Calculated properties

Calculations on Al2As2InSb (I-4m2) with PET-OMAD-S+D3(BJ) (machine-learned potential) yield a C44 of 38.70 GPa, a Poisson's ratio (Voigt–Reuss–Hill average) of 0.297, an estimated Vickers hardness (empirical correlation) of 4.345 GPa, a speed of sound (longitudinal, polycrystalline) of 4.599 km s⁻¹, an isotropic aggregate VS of 2.469 km s⁻¹ and a θD from the mean sound velocity of 277.7 K. Calculations on double perovskite dicesium sodium yttrium hexachloride with HSE06@PBE yield a theoretical band gap Eg of 6.70 eV. With PBEsol, we obtain for F8Hg3Pb (Pm-3m) a hole effective mass mh* harmonically averaged over directions of 2.482 m₀, a Voigt–Reuss–Hill shear modulus of 15.92 GPa, a Young's modulus (Voigt–Reuss–Hill average) of 45.27 GPa, a largest normal-mode wavenumber at the simulation cell's Brillouin-zone center of 350.2 cm^-1 and a speed of sound (longitudinal, polycrystalline) of 3.614 km s⁻¹. Calculations on CsCl-type RuSi (Pm-3m) with PBEsol yield a lattice parameter along the a axis of 2.909 angstrom, a crystallographic density Dx of 8.716 g/cc, an average nearest-neighbor distance ⟨dNN⟩ of 2.519 angstrom and a minimum distance from Ru to any other atom of 2.519 angstrom. In the lab, it shows a = 2.909 Å (CsCl type) and a density of 8.5 g/cm³ (β, B2). With PET-OMAD-S (machine-learned potential), we obtain for ilmenite sodium metaantimonate (R-3) a Voigt–Reuss–Hill shear modulus of 35.31 GPa, a Young's modulus (Voigt–Reuss–Hill average) of 91.53 GPa, a C11 of 196.9 GPa, a C12 of 89.46 GPa, a C13 of 25.53 GPa and a C33 of 85.32 GPa. Calculations on fcc calcium metal (biaxially strained by -4.5% in the (001) plane, cell otherwise fixed) with PBEsol (remark: doubtful) yield a phonon resistivity ρph perpendicular to c at room temperature of 15.91 μΩ cm, a phonon-limited resistivity along the c axis at room temperature of 16.71 μΩ cm, an electron-phonon coupling constant λ of 0.167 and an electronic mean free path ℓ at room temperature of 13.55 nm. Measurements on unstrained Ca (FCC, Fm-3m) find a resistivity of 3.4 μΩ cm (298 K). Measurements on unstrained Ca (Fm-3m) find a resistivity of 3.36 μΩ cm (293 K). Calculations on wurtzite InN (P63mc) (+1% uniaxial strain along [0001], other dimensions held) with PBE+D4 yield an E(ε) − E(0) of 0.897 meV atom⁻¹ and a stress along the uniaxial loading direction (positive for tension) of 2.146 GPa. Calculations on Ga4Sr (I4/mmm) with WC yield a mean atomic volume of 20.8 Å^3/atom. In the lab, it shows a volume of 21.19 Å³/atom (diffraction). With PBEsol, we obtain for half-Heusler AsCdLi (F-43m) a ΔEf of -0.46 eV/atom. With PBEsol, we obtain for rutile germanium oxide (biaxial ε∥ = -0.5%, (001) plane) a Voigt–Reuss–Hill shear modulus of 134.3 GPa, a Young's modulus (Voigt–Reuss–Hill average) of 339.4 GPa, a C11 of 303.9 GPa, a C12 of 186.6 GPa and a C13 of 172.6 GPa. In the lab, unstrained GeO2 (P42/mnm) shows a C11 of 337.2 GPa (single crystal, ultrasonics) and a C12 of 188.2 GPa (single crystal, ultrasonics). In the lab, unstrained GeO2 (rutile structure, P42/mnm) shows a shear modulus of 150.8 GPa (298 K, isotropic average) and a C13 of 187.4 GPa (298 K). In the lab, unstrained GeO2 (tetragonal, P42/mnm) shows a Young's modulus of 378 GPa. With PET-OMAD-S (machine-learned potential), we obtain for Li2AuSn (F-43m) (at 16 GPa) a bulk modulus B of 137 GPa. With PBEsol, we obtain for niobium(II) oxide (Pm-3m) a Poisson's ratio (Voigt–Reuss–Hill average) of 0.246, a speed of sound (longitudinal, polycrystalline) of 8.078 km s⁻¹, an isotropic aggregate VS of 4.689 km s⁻¹ and a θD from the mean sound velocity of 671.6 K. Experiment gives it a Debye temperature of 657 K (ordered defect NaCl, calorimetric, extrapolated to 0 K). Calculations on Al3NAs2 (I-4m2) with LDA yield a ΔEf of -0.60 eV/atom. Calculations on Au2Al3Ga (Pn-3m) with PBEsol yield a mean atomic volume of 18.1 Å^3/atom. Calculations on ordered Sc0.5Ga0.5N (P3m1) (biaxial ε∥ = -1.5%, (0001) plane) with PBEsol on HSE06 bands with spin–orbit coupling yield an electron mobility (directional average, 300 K) of 740.3 cm2/V·s, an average in-plane electron mobility at room temperature (strain plane) of 891.5 cm2/V·s and a mobility of electrons along the normal to the strained plane at room temperature of 437.8 cm2/V·s. With PBE, we obtain for MoTaW2 (P4mm) (on the lattice of TiTaW2) a N(E) within ~0.2 eV of EF of 0.432 states/eV per atom and an avg. Fermi velocity vF of 7.320 10⁵ m/s. Calculations on C3Ti2Zr (I4/mmm) with r2SCAN yield a N(E) within ~0.2 eV of EF of 0.125 states/eV per atom, a direction-averaged Drude plasma frequency of 2.928 eV, an intraband plasma frequency ωp (E ∥ c) of 3.153 eV, a direction-averaged resistivity scaling figure of merit (ρ0λ) of 33.16 10⁻¹⁶ Ω m², a basal-plane ρλ of 34.60 10⁻¹⁶ Ω m² and a c-axis resistivity scaling figure of merit (ρ0λ) of 30.61 10⁻¹⁶ Ω m². With PBEsol+D3, we obtain for ClF3Rb4 (Pm-3m) a theoretical band gap Eg of 5.17 eV. Calculations on hexagonal La2O2S (P-3m1) (at 8 GPa) with PBEsol yield a volume change of -6.220 %. Calculations on RuTaTiW (F-43m) (at the lattice parameters of TaWMoRu) with r2SCAN yield a bulk modulus B of 236 GPa. Calculations on AlInMgO4 (R3m) with r2SCAN yield a me* of 0.33 m₀. Calculations on TaSiC2 (P-4m2) with PBEsol yield a bulk modulus B of 205 GPa. With PBE, we obtain for monoclinic yttrium orthoniobate (remark: doubtful: it includes the strain energy of another functional's geometry) a ΔEf of -3.15 eV/atom. Calculations on rhombohedral germanium(II) telluride (external pressure of 0.5 GPa) with PBEsol yield a theoretical direct band gap of 0.408 eV. With PBEsol, we obtain for magnesite (magnesium carbonate) (remark: without LO-TO splitting) a highest optical phonon frequency at Γ of 1449 cm^-1. Measurements on it find a highest zone-centre phonon of 1446 cm⁻¹ (single crystal, Raman). Calculations on hexagonal La2O3 (P-3m1) (at 2.5 GPa) with PBEsol yield a softest optical mode frequency at q = 0 (negative if unstable) of 107.5 cm^-1, an average κL at room temperature of 5.697 W/(m·K), a lattice thermal conductivity perpendicular to the c axis at room temperature of 5.643 W/(m·K), a phonon thermal conductivity along the c-axis at room temperature of 5.804 W/(m·K) and an average κL at room temperature (isotopically pure) of 5.698 W/(m·K). Calculations on Li2O2Pd (Immm) (-1.5% strain applied along the [010] axis) with PBEsol yield a Voigt–Reuss–Hill shear modulus of 46.93 GPa, a Young's modulus (Voigt–Reuss–Hill average) of 122.4 GPa, an E(ε) − E(0) of 0.966 meV atom⁻¹, a stress along the uniaxial loading direction (positive for tension) of -1.974 GPa and a Poisson's ratio (Voigt–Reuss–Hill average) of 0.303. Calculations on Al3PSb2 (Imm2) with PET-OMAD-S (machine-learned potential) yield a bulk modulus B of 59 GPa. With PET-OMAD-S (machine-learned potential), we obtain for tetragonal PbTiO3 (P4mm) (remark: without LO-TO splitting) a highest optical phonon frequency at Γ of 647 cm^-1. Experiment gives it a highest zone-centre phonon of 794 cm⁻¹ (tetragonal, single crystal, A1(LO3) mode, Raman). Calculations on caesium hexachlorogermanate (Fm-3m) with HSE06@PBE yield a theoretical band gap Eg of 3.51 eV. Calculations on LaIr2 (Fd-3m) with PBE yield a mean atomic volume of 19.3 Å^3/atom. Experimentally, LaIr2 (Fd-3m) has a volume of 18.92 Å³/atom (diffraction). With PBEsol, we obtain for titanium monosulphide (P4/nmm) (at the lattice parameters of ZrS) an average nearest-neighbor distance ⟨dNN⟩ of 2.448 angstrom and a ⟨d⟩ from the Ti site to its 6 NNs of 2.617 angstrom.